spinel zinc manganite; RPBE (remark: in its own antiferromagnetic order); net moment 0.00 μB/atom
inverse spinel iron orthotitanate in Imma, No. 74; GGA-PBE; net moment 0.02 μB/atom; vs expt.: Fe2TiO4 (ulvöspinel, Fd-3m): saturation moment per atom = 0.029 μB (in a saturating field, approximate; weak net moment of a nominal antiferromagnet)
Ho-Rh compound HoRh in Pm3̄m, No. 221; GGA-PBEsol (remark: 4f moments left out); net moment 0.00 μB/atom
chromium(III) oxychloride (CrOCl) in Pmmn, No. 59; SCAN; net moment 1.00 μB/atom
penroseite (nickel diselenide); B3LYP (remark: in its own antiferromagnetic order); net moment 0.00 μB/atom
spinel ZnCr₂Se₄; r²SCAN; net moment 0.86 μB/atom; vs expt.: saturation moment per atom = 0.82 μB (spinel, in a saturating field, 5 K, magnetometry)
lanthanum silicide La₅Si₃ in I4/mcm, No. 140; PBE+D3; net moment 0.00 μB/atom
rhombohedral BiFeO3 in R3c; HSE (remark: in its own antiferromagnetic order); net moment 0.00 μB/atom; vs expt.: BiFeO3 (perovskite): saturation moment per atom = 0.01 μB (in a saturating field, 5 K, weak ferromagnetism of canted antiferromagnet, epitaxial film, SQUID magnetometry)